First-principles data

| Crystal | Space group | Case | Method | Average volume per atom [Å³/atom] | measured |
|---|---|---|---|---|---|
| Cs2AgYCl6 | Fm-3m | +2% biaxial strain parallel to (001) | LDA | 28.7 | - |
| zinc-blende GaAs | F-43m | +0.75% biaxial strain in the (001) plane | rSCAN | 23.1 | unstrained GaAs (F-43m): volume 22.59 Å³/atom (diffraction) |
| paraelectric hexagonal YMnO3 | - | -1% biaxial strain parallel to (10-10) | GGA-PBE | 12.6 | unstrained YMnO3 (P63cm): volume 12.37 Å³/atom (180 K, diffraction) |
| Ba3ZrTi2O9 | Pmm2 | - | GGA-PBEsol | 13.4 | - |
| Y3AlO6 | R3 | - | GGA-PBE | 12.9 | - |
| Co2Cu | P-3m1 | - | GGA-PBEsol | 10.7 | - |
| α-quartz SiO2 | P3121 | - | BKS (force field) | 12.7 | volume 12.56 Å³/atom (diffraction) |
| ordered Sb0.5As2.5Ga2 | Cm | - | GGA-PBE | 24.8 | - |
| ordered Zr0.25Ti0.75Se2 | P-4m2 | -2% biaxial strain parallel to (100) | MACE-MPA-0 (machine-learned potential) | 24.0 | - |
| ZrTi2N3 | Immm | +0.5% biaxial strain parallel to (001) | PET-OMAD-S (machine-learned potential) | 10.2 | - |
| AsGa2AlN4 | P-4m2 | at 3 GPa | PET-OMat-S (machine-learned potential) | 12.2 | - |
| Ta5P6 | P63/mcm | - | GGA-PBEsol | 16.3 | - |